First-principles data

α-sodium hexafluoroarsenate by SevenNet-0 (machine-learned potential) => cell volume per atom 14.9 Å^3/atom
14H-silicon carbide, -1.6% (0001) biaxial strain by GGA-PBEsol => cell volume per atom 10.1 Å^3/atom; vs observed: unstrained SiC (P3m1): volume 10.35 Å³/atom (diffraction)
trigonal RuCoNiSi$_{6}$ in P3m1, No. 156, +0.5% (10-10) biaxial strain by GGA-PBEsol => cell volume per atom 13.4 Å^3/atom
In2AlGaS6 in Cm by GGA-PBE => crystal density 3.973 g/cm³, mean nearest-neighbour distance 2.410 Å, a-axis lattice constant 16.02 Å, b-axis length 3.789 Å, length of lattice vector c 7.271 Å, angle between the a and c axes of the conventional cell 100.8 degrees
AgNCO in R3m by GGA-PBEsol => calculated electronic band gap 1.70 eV
orthorhombic ZrTaNbN$_{3}$ in Imm2, No. 44, +0.5% [100] uniaxial strain by PET-OMat-S (machine-learned potential) => cell volume per atom 11.3 Å^3/atom
monoclinic Co$_{5}$AgCu$_{2}$ in Pm, No. 6, -0.8% (100) biaxial strain by GGA-PBE => DOS within ~0.2 eV of E$_{F}$ 1.009 states/eV per atom, spin polarization ratio near the Fermi energy -70.99 %, maximum site-projected spin moment 1.705 Bohr magnetons, E$_{strain}$ 1.303 meV/atom, direction-averaged in-plane stress σ$_{ip}$ (positive for tension) -2.148 GPa
cubic EuAu$_{2}$Sn in Fm-3m, No. 225 by GGA-PBEsol => net magnetic moment μ 1.70 μB/atom
monoclinic Ga$_{5}$AlAs$_{6}$ in Cm, No. 8 by SevenNet-0 (machine-learned potential) => formation energy per atom -0.38 eV atom⁻¹
tetragonal barium oxide (BaO) in P4/nmm, No. 129 by r2SCAN+D3(BJ) => cell volume per atom 19.9 Å^3/atom
tetragonal silver(II) oxide (AgO) in P4$_{2}$/mmc, No. 131, +1.6% biaxial strain in (001), no Poisson relaxation by r²SCAN (remark: without LO-TO splitting) => top zone-centre optical mode 445 cm⁻¹
hexagonal Ca$_{2}$Y$_{2}$CSb$_{2}$ in P-6m2, No. 187 by PET-MAD-S 1.6 (machine-learned potential) => cell volume per atom 29.2 Å^3/atom